According to r2SCAN, a (110)-oriented Na7Be8MnSiO32As7 surface [I-4] (remark: may be polar) has a surface energy of 1.18 J/m².
At the r2SCAN level, PdSbO4 [P21/c] shows a bulk modulus of 186 GPa.
At the r2SCAN+rVV10, with faces that a learned potential relaxed and DFT didn't level, Cu2NaSbSe4 [I-42m] shows a formation energy of a 5 nm particle, from slabs that a learned potential relaxed and DFT didn't of -0.327 eV per atom.
According to r2SCAN, Zr2SiTeSe [P4/nmm] has a density of 6.43 g/cm³, an energy above competing phases of 53 meV/atom, a cohesive energy of 5.30 eV/atom and a states at Fermi level of 0.47 per eV per atom.
According to r2SCAN, a (102)-oriented Ga4Au3Ba surface [P4/mmm] has a work function of 3.65 eV.
At the r2SCAN level, CaGe2O5 [C2/c] shows a mean surface energy of the equilibrium shape of 0.61 J/m², a share of the equilibrium shape on its main form of face of 64 %, a flatness of the equilibrium shape of 2.87, an elongation of the equilibrium shape of 1.29, a sphericity of the equilibrium shape of 0.70 and a formation energy of a 5 nm particle of -2.129 eV per atom.
At the HSE06 with spin-orbit coupling level, Sr3Hg12TeS14 [C2] shows a band gap with spin-orbit coupling in HSE06 of 2.07 eV, a spin splitting at the valence edge in HSE06 of 8 meV, a linear coefficient of the valence edge's spin splitting in HSE06 of 0.12 eV Å, a share of Rashba's pattern in the valence edge's spins in HSE06 of 16 %, a share of the valence edge's spins on one axis in HSE06 of 50 % and an overall share of the valence edge's spins on one axis in HSE06 of 50 %.
At the r2SCAN level, a (100)-oriented MnCuS2 surface [I-42d] shows a work function of 5.95 eV.
At the r2SCAN level, Zr3In2N2 [P-3m1] shows a density of 7.36 g/cm³, a cohesive energy of 5.71 eV/atom and a states at Fermi level of 0.494 per eV per atom.
According to r2SCAN+U, WRh2O6 [P42/mnm] has a calculated least direct gap of 0.34 eV.
According to HSE06, Hf15PbO32 [P1] has a calculated band gap of 3.93 eV.
At the HSE06 level, CdCu2GeO4 [P2/c] shows a calculated band gap of 1.59 eV.
At the r2SCAN level, CsTe2O6 [R-3m] shows a volume of 15.8 Å³ per atom. As measured, it has a volume of 15.51 Å³/atom (110 K, diffraction).
At the HSE06 level, orthorhombic magnesium silicon nitride shows a calculated least direct gap of 6.02 eV. In experiments on MgSiN2 (Pna21), the smallest direct gap is 6.35 eV (film, optical transmittance).
According to r2SCAN, ZrPt2 [Pnma] has a calculated band gap of 0.00 eV.
At the HSE06 level, Sc7AlO12 [R-3] shows a formation energy of -3.66 eV per atom.
According to r2SCAN+rVV10, a (331)-oriented sodium bromide surface [F-43m] has a surface energy of 0.30 J/m². Measurements on NaBr (Fm-3m) find a surface energy of 0.178 J/m² ((001) face, extrapolated to 0 K, cleavage or contact angle).
At the r2SCAN level, the (10-12) surface of Zn4Ta2O9 [P-3c1] shows a surface energy of 0.96 J/m².
At the r2SCAN level, a (130)-oriented Be3W2Si surface [Cmcm] shows a surface energy of 2.52 J/m².
According to r2SCAN+rVV10, the (010) surface of Cs12Ag5BiCuV5Te20Se4 [F222] has a surface energy of 0.27 J/m².
At the r2SCAN+D4 level, MoNbTe4 [Pmn21] shows a net magnetic moment of 0.00 μB per atom.
At the evGW0 level, Ca3(PO4)2 [R-3m] shows a calculated band gap of 9.31 eV.
According to PBEsol, K2YHfAu4 [P4/mmm] has a bulk modulus of 45 GPa.
At the r2SCAN level, MoTiC2 [I41/amd] shows a formation energy of -0.50 eV per atom.